DFT results

PBE gives the tungsten ruthenium oxide WRuO4 (space group No. 65) a unit-cell edge length a of 6.812 Å, a lattice parameter b of 6.905 Å, a unit-cell parameter c of 2.834 Å, a density ρ of 8.692 g/cm^3 and a mean NN distance of 1.977 Å.

PBE predicts that PrCuO2 (space group R-3m) (+2% uniaxial strain along [1-100], other dimensions held) (remark: doubtful: the cells may be in different spin or electronic states, so their differences needn't come from the stated change) has a D(E) averaged from about 0.2 eV below to about 0.2 eV above EF of 1.113 states/eV per atom, an average band velocity magnitude at EF of 0.585 10⁵ m/s and an elastic strain energy of 1.457 meV atom⁻¹.

SevenNet-0 (machine-learned potential) predicts that HfZrGe2O8 (space group C2/m) has a compression modulus of 124 GPa.

PET-OMAD-S (machine-learned potential) gives SiO2 (space group No. 46) a mean atomic volume of 18 Å³ per atom. Experimentally, SiO2 (P3221) has a volume of 12.56 Å³/atom (298 K, diffraction).

PBE gives barium monoferrite (BaFe2S4) (+1.6% equibiaxial strain in (001)) a hole effective mass (harmonic mean over directions) of 2.092 m₀, a largest on-site spin moment of 2.619 Bohr magnetons, an elastic strain energy of 2.047 meV atom⁻¹ and an average of the two in-plane principal stresses (tension taken as positive) of 1.043 GPa.

PBE+D3(BJ) gives the tungsten molybdenum selenide W3MoSe8 (space group No. 187) (under an applied pressure of 2 GPa) a calculated band gap Eg of 0.7 eV.

PBE predicts that the tantalum niobium molybdenum carbide Ta2Nb2MoC5 (space group No. 166) (+3% equibiaxial strain in (0001)) has a D(E) averaged from about 0.2 eV below to about 0.2 eV above EF of 0.453 states/eV per atom, an elastic strain energy of 33.98 meV atom⁻¹ and an average of the two in-plane principal stresses (tension taken as positive) of 15.62 GPa.

WC predicts that the erbium sulfide ErS (space group No. 225) (remark: not the ground state) has a D(E) averaged from about 0.2 eV below to about 0.2 eV above EF of 7.503 states/eV per atom, an average band velocity magnitude at EF of 0.311 10⁵ m/s, a spin polarisation in the vicinity of the Fermi level of -97.50 % and a largest on-site spin moment of 2.290 Bohr magnetons.

AM05 gives the strontium hafnium oxide SrHfO3 (space group No. 74) (uniaxially strained by +0.5% along [100]) a mean atomic volume of 14 Å³ per atom.

PBEsol predicts that MnFe5 (space group P-3m1) (+0.75% biaxial strain in the (0001) plane) has a calculated band gap Eg of 0.0 eV.

PBEsol gives Ga2S2Se (space group Imm2) a mean atomic volume of 22 Å³ per atom.

AM05 predicts that the potassium tin chloride K2SnCl6 (space group No. 225) (under an applied pressure of 1 GPa) has a calculated smallest valence-to-conduction band gap at the same k-point of 2.070 eV.

PBE+U predicts that RbCoCrF6 (space group C2/m) has a formation energy per atom of -2.9 eV per atom.

PET-MAD-S 1.6 (machine-learned potential) gives Ge9C (space group No. 160) a formation energy per atom of 0.3 eV per atom.

PET-MAD-S 1.6 (machine-learned potential) predicts that Y3Pd4 intermetallic (space group No. 148) (uniaxially strained by +3% along [0001]) has an elastic strain energy of 4.414 meV atom⁻¹ and a stress along the uniaxial loading direction (positive for tension) of 2.242 GPa.

PBEsol predicts that GaBPAs (space group No. 160) has a lowest zone-centre optic mode frequency (negative when imaginary) of 106.4 cm⁻¹.